## Nb (columbium) (space group Im-3m)
DFT-LDA results
volume per atom: 17 A^3/atom
experiment: volume 18.07 Å³/atom (diffraction)

## Pd4Al3 (space group Immm)
optB88-vdW results
volume per atom: 15 A^3/atom

## Li2CdSiSe2STe (space group Cm)
SevenNet-l3i5 (machine-learned potential) results
volume per atom: 25 A^3/atom

## Cs2AgAuTe2 (space group P-6m2), -1% [0001] uniaxial strain
GGA-PBEsol results
softest optical mode frequency at q = 0 (negative if unstable): 32.15 cm⁻¹

## AgBC4N4 (silver tetracyanoborate) (space group P-43m)
PET-OMAD-S (machine-learned potential) results
formation energy: 0.3 eV per atom

## Ca2SnSiAs4 (space group I-4)
HSE results
computed E_g (direct): 1.757 eV
harmonic average of the effective mass of holes over crystal directions: 0.326 m_e

## V3Re (space group Fm-3m)
r²SCAN-L results
computed bandgap energy: 0.0 eV
experiment: V3Re (A15, Pm-3n): band gap 0 eV (a metal, no gap)

## Rh3Zn (space group Pm-3m)
GGA-PBEsol results
calculated density: 11.55 g/cm³
mean nearest-neighbor separation: 2.669 angstrom
unit-cell edge length a: 3.774 angstrom
Zn-site bond length averaged over the 12 nearest neighbours: 2.669 angstrom